According to HSE12s, Ni10HgAu [C2/m] (remark: doubtful: the cells may be in different spin or electronic states, so their differences needn't come from the stated change) has a net moment of 0.81 μB per atom. At the DD-RSH-CAM level, Cs$_{2}$MnF$_{2}$Cl$_{4}$ [I4/mmm, no. 139] shows a largest spin moment on one atom of 3.574 μB. At the DFT-PBEsol level, TiTaNi$_{5}$Pt [Pmm2, no. 25] (remark: without LO-TO splitting) shows a top optical phonon of 266 cm⁻¹. At the DFT (r2SCAN) level, ε-iron (+1.2% shear strain between [11-20] and [1-100]) shows a mean distance to the nearest neighbour of 2.379 Å, a shortest distance from Fe to its first shell of neighbours of 2.379 Å and a longest distance from Fe to its first shell of neighbours of 2.446 Å. At the WC level, ZrRuCoGa [P-42m] shows a calculated band gap of 0.00 eV. At the HSE06+D3 level, ZrSn$_{2}$S$_{4}$Se$_{2}$ [Cm, no. 8] shows a shortest distance from Se to its first shell of neighbours of 2.641 Å and a longest distance from Se to its first shell of neighbours of 2.798 Å. According to rev-vdW-DF2, antimony trioxide (Sb$_{2}$O$_{3}$) [Cmcm, no. 63] has an energy relative to the Pccn structure of 274.5 meV/atom. At the r2SCAN+rVV10 level, C$_{6}$H$_{10}$Cl$_{4}$N$_{4}$Pt [P$\bar{1}$, no. 2] (at 1 GPa) shows a volume of 11.5 Å³ per atom. When C6H10Cl4N4Pt (P-1) at ambient pressure is measured, the volume is 12.15 Å³/atom (293 K, diffraction). At the DFT (r2SCAN) level, mercuric bromide (HgBr$_{2}$) [Cmc2$_{1}$, no. 36] (at 1.5 GPa) shows a calculated smallest direct gap of 2.429 eV. In experiments on HgBr2 (Cmc21) at ambient pressure, the optical gap is 3.6 eV (from a Tauc plot, at an unstated temperature, by diffuse reflectance). At the r2SCAN+rVV10 level, YGaI$_{2}$Cl$_{2}$ [P$\bar{1}$, no. 2] (+2% biaxial strain in the (001) plane, other dimensions held) shows a mean distance to the nearest neighbour of 2.824 Å, a shortest distance from Ga to its first shell of neighbours of 2.947 Å and a longest distance from Ga to its first shell of neighbours of 3.315 Å. According to DFT (LDA), In3GaSe3S [Cm] (+2% biaxial strain in the (100) plane, other dimensions held) (remark: doubtful: the gap is so narrow that the bands may be inverted) has a mean electron mass of 0.08 electron masses. At the MACE-MPA-0 (machine-learned potential) level, Ba$_{2}$SrAlO [P4/mmm, no. 123] (remark: without LO-TO splitting) shows a top optical phonon of 205 cm⁻¹.